Computed values

[optB88-vdW] SrAg₂SiTe₄ (space group I222): V/N = 31.6 Å^3/atom
[GGA-PBEsol] CaPtSiN (space group P4/nmm): elastic stiffness coefficient c33 = 258.9 GPa, elastic stiffness coefficient c44 = 55.29 GPa, isotropic Poisson ratio (VRH) = 0.300, speed of sound (longitudinal, polycrystalline) = 5.443 km s⁻¹, transverse acoustic velocity vT in polycrystalline form = 2.910 km s⁻¹, ΘD (elastic) = 386.2 K
[HSE] BaMgAl (space group I4/mmm), +1% uniaxial strain along [110]: frequency of the lowest Γ-point optical mode (negative values denote imaginary frequencies) = 68.70 cm-1
[GGA-PBEsol] MgO (magnesium monoxide) (space group P3m1), +2.4% shear strain between [1-100] and [11-20] (remark: without LO-TO splitting): maximum zone-center phonon frequency (no LO-TO splitting) = 659 cm-1; vs experiment: unstrained MgO (rocksalt, Fm-3m): highest zone-centre phonon = 401 cm⁻¹ (powder, IR absorption)
[r²SCAN] Na2HPS4 (space group P1): frequency of the lowest Γ-point optical mode (negative values denote imaginary frequencies) = 59.11 cm-1, average high-frequency dielectric constant = 3.437, mean long-wavelength refractive index = 1.854
[GGA-PBEsol] CdBeZn₂S₄ (space group R3m), on the lattice of MgBeZn2S4: calculated lowest direct bandgap = 1.852 eV
[GGA-PBEsol] Ba₃Lu₄O₉ (space group R3), +1.5% uniaxial strain along [1-100]: strain energy = 1.767 meV atom⁻¹, longitudinal stress in uniaxial tension (+) or compression (−) = 2.385 GPa
[r²SCAN] CaLaCu (space group Cmcm), on the lattice of CaLaNi (remark: without LO-TO splitting): maximum zone-center phonon frequency (no LO-TO splitting) = 173 cm-1
[r²SCAN] Ga3P2As (space group P3m1): unit cell dimension a = 3.904 angstrom, c = 9.561 angstrom, ρ = 4.553 g cm⁻³, avg. NN distance rNN = 2.372 angstrom, shortest As–neighbor distance in the first coordination shell = 2.414 angstrom, longest As–X distance (X = first-shell neighbor) = 2.448 angstrom
[SCAN] Al₄P₂AsSb (space group Pmm2): V/N = 23.0 Å^3/atom
[GGA-PBEsol] Ba2GaAl (space group R3m) (remark: doubtful): D(E) averaged from about 0.2 eV below to about 0.2 eV above EF = 0.701 states/eV per atom, average vF = 2.384 10⁵ m/s
[DFT-LDA] Mg₆TiO₈ (space group Fm-3m), +1.5% uniaxial strain along [001], other dimensions held: calculated bandgap energy = 3.64 eV
[ωB97X] ilmenite-type MgGeO3 (space group R-3), +3% biaxial strain in the (10-10) plane, other dimensions held: calculated bandgap energy = 10.50 eV; vs experiment: unstrained MgGeO3 (Pbca): optical gap = 5.68 eV (polycrystal, 295 K, diffuse reflectance)
[r²SCAN] Rb₂ZrClI₃Br₂ (space group Cm), +1% uniaxial strain along [001]: longest Zr–X distance (X = first-shell neighbor) = 2.898 angstrom, mean transverse normal strain = -0.223 %
[HSE] Hg₂GeTe₄ (space group I-42m): frequency of the lowest Γ-point optical mode (negative values denote imaginary frequencies) = 34.44 cm-1
[r2SCAN+rVV10] MoVTe₄ (space group P-6m2): magnetic moment = 0.17 μ_B/atom
[PET-MAD-S 1.6 (machine-learned potential)] MgLiCuZn (space group F-43m): elastic stiffness coefficient c11 = 50.67 GPa, elastic stiffness coefficient c12 = 52.54 GPa, elastic stiffness coefficient c44 = 40.35 GPa
[GGA-PBEsol] SrCa₂O₃ (space group P-3m1), at 12 GPa (remark: without LO-TO splitting): maximum zone-center phonon frequency (no LO-TO splitting) = 544 cm-1
[GFN1-xTB (tight binding)] B₄N₃P (space group Cm), -1.5% biaxial strain in the (001) plane: V/N = 7.2 Å^3/atom
[GGA-PBEsol] ordered TaMo₀.₅W₂.₅ (space group P-4m2): bulk modulus B0 = 290 GPa
[GGA-PBEsol] MgTiIrIn (space group F-43m): directional harmonic mean hole mass ⟨1/mh*⟩⁻¹ = 0.717 m₀, Voigt–Reuss–Hill shear modulus = 43.42 GPa, Hill-averaged Young's modulus = 118.6 GPa, elastic stiffness coefficient c11 = 170.2 GPa, elastic stiffness coefficient c12 = 136.7 GPa
[HSE] Pd₃Si₂ (space group R-3m), -1.2% biaxial strain in the (0001) plane: V/N = 14.1 Å^3/atom
[GGA-PBEsol] SrCa₅P₃At₃ (space group Cm), at 1.5 GPa: static dielectric constant κ = 12.2
[Stillinger-Weber (force field)] Zn₄SSe₂Te (space group I-42m), -1% uniaxial strain along [001]: strain energy = 0.511 meV atom⁻¹, longitudinal stress in uniaxial tension (+) or compression (−) = -0.691 GPa